{"compound": "Au8 Sc2 Ti1 Zr1", "space_group": "I4/mmm, no. 139", "method": "DFT (PBEsol)", "elastic constant C13 [GPa]": 113.5, "elastic constant C33 [GPa]": 279.0, "elastic constant C44 [GPa]": 65.13, "largest spin moment on one atom [μB]": 0.358, "Poisson's ratio (Hill average)": 0.353, "longitudinal speed of sound in a polycrystal [km/s]": 3.965}
{"compound": "Pb1 S3 Sr2", "space_group": "P-3m1, no. 164", "method": "DFT (PBEsol)", "elastic constant C13 [GPa]": 40.74, "elastic constant C33 [GPa]": 87.37, "elastic constant C44 [GPa]": 44.98, "Poisson's ratio (Hill average)": 0.253, "longitudinal speed of sound in a polycrystal [km/s]": 4.443, "transverse speed of sound in a polycrystal [km/s]": 2.554}
{"compound": "In1 N6 Sc2 Y3", "space_group": "P3m1, no. 156", "method": "DFT (PBEsol)", "elastic constant C13 [GPa]": 94.98, "elastic constant C33 [GPa]": 354.0, "elastic constant C44 [GPa]": 107.8, "Poisson's ratio (Hill average)": 0.236, "longitudinal speed of sound in a polycrystal [km/s]": 7.559, "transverse speed of sound in a polycrystal [km/s]": 4.442}
{"compound": "Al3 As1 P1 Sb1", "space_group": "P3m1, no. 156", "method": "DFT (PBEsol)", "elastic constant C13 [GPa]": 36.55, "elastic constant C33 [GPa]": 135.0, "elastic constant C44 [GPa]": 31.63, "Poisson's ratio (Hill average)": 0.272, "Vickers hardness (empirical estimate) [GPa]": 5.512, "longitudinal speed of sound in a polycrystal [km/s]": 5.718}
{"compound": "In1 O2 Sc1", "space_group": "R-3m, no. 166", "method": "DFT-LDA", "elastic constant C13 [GPa]": 105.4, "elastic constant C33 [GPa]": 296.8, "elastic constant C44 [GPa]": 34.57, "Poisson's ratio (Hill average)": 0.342, "longitudinal speed of sound in a polycrystal [km/s]": 6.004, "transverse speed of sound in a polycrystal [km/s]": 2.941}
{"compound": "RbScPH", "space_group": "P63mc", "method": "DFT (PBEsol)", "elastic constant C13 [GPa]": 20.80, "elastic constant C33 [GPa]": 40.92, "elastic constant C44 [GPa]": 15.19, "Poisson's ratio (Hill average)": 0.324, "longitudinal speed of sound in a polycrystal [km/s]": 4.236, "transverse speed of sound in a polycrystal [km/s]": 2.160}
{"compound": "Ba1 S5 Sr4", "space_group": "I4/mmm, no. 139", "method": "DFT (PBEsol)", "elastic constant C13 [GPa]": 18.36, "elastic constant C33 [GPa]": 117.6, "elastic constant C44 [GPa]": 23.82, "Poisson's ratio (Hill average)": 0.242, "longitudinal speed of sound in a polycrystal [km/s]": 4.923, "transverse speed of sound in a polycrystal [km/s]": 2.871}
{"compound": "Ag3 Au1 S2", "space_group": "R32, no. 155", "method": "DFT (PBEsol)", "elastic constant C13 [GPa]": 39.50, "elastic constant C33 [GPa]": 69.99, "elastic constant C44 [GPa]": 1.86, "Poisson's ratio (Hill average)": 0.449}
{"compound": "δ′-niobium nitride", "space_group": "P63/mmc, no. 194", "method": "DFT (PBEsol)", "elastic constant C13 [GPa]": 182.1, "elastic constant C33 [GPa]": 660.8, "elastic constant C44 [GPa]": 213.1, "Poisson's ratio (Hill average)": 0.246, "longitudinal speed of sound in a polycrystal [km/s]": 8.551, "transverse speed of sound in a polycrystal [km/s]": 4.965, "observed": "NbN (hexagonal epsilon-NbN, P63/mmc): Poisson's ratio = 0.272 (ceramic, 300 K, ultrasonic interferometry), longitudinal speed of sound = 8.77 km/s (ceramic, 300 K, ultrasonic interferometry), transverse speed of sound = 4.91 km/s (ceramic, 300 K, ultrasonic interferometry)"}
{"compound": "Ni1 Rh1 Y1", "space_group": "P-6m2, no. 187", "method": "HISS", "elastic constant C13 [GPa]": 78.82, "elastic constant C33 [GPa]": 141.2, "elastic constant C44 [GPa]": 40.86, "Poisson's ratio (Hill average)": 0.357, "longitudinal speed of sound in a polycrystal [km/s]": 4.793, "transverse speed of sound in a polycrystal [km/s]": 2.262}
{"compound": "Fe1 Pd1 Re1", "space_group": "P3m1, no. 156", "method": "HSE06 hybrid DFT", "remark": "not the ground state; doubtful", "elastic constant C13 [GPa]": 121.5, "elastic constant C33 [GPa]": 478.3, "elastic constant C44 [GPa]": 92.28, "Poisson's ratio (Hill average)": 0.325, "longitudinal speed of sound in a polycrystal [km/s]": 5.361, "transverse speed of sound in a polycrystal [km/s]": 2.732}
{"compound": "Ag2ZnTiTe4", "space_group": "I-4", "method": "DFT (PBEsol)", "elastic constant C13 [GPa]": 45.05, "elastic constant C33 [GPa]": 59.54, "elastic constant C44 [GPa]": 11.28, "Poisson's ratio (Hill average)": 0.407, "longitudinal speed of sound in a polycrystal [km/s]": 3.284, "transverse speed of sound in a polycrystal [km/s]": 1.300}